Calculated properties

Within r2SCAN+rVV10, C6H4N3NaO3S (P2_1/c, #14) is found to have a V/N of 12 Å^3/atom. In experiments on it, the volume is 12.19 Å³/atom (193 K, diffraction).
Within r2SCAN meta-GGA, CaY2Ag3 (P4/mmm, #123) is found to have a V/N of 24 Å^3/atom.
C7H8AgN3O4 (P-1) was studied in r2SCAN+rVV10, where its number of 2p electrons per nitrogen atom in filled states equals 2.9, its barycentre of the filled part of the N 2p band referenced to the valence band edge E_v equals -5.84 eV, its number of 1s electrons per hydrogen atom in filled states equals 0.6 and its barycentre of the filled part of the H 1s band referenced to the valence band edge E_v equals -5.94 eV.
Within r2SCAN meta-GGA, Mg4Ir2In5 (P2/m, #10) is found to have a bulk modulus B_0 of 59 GPa.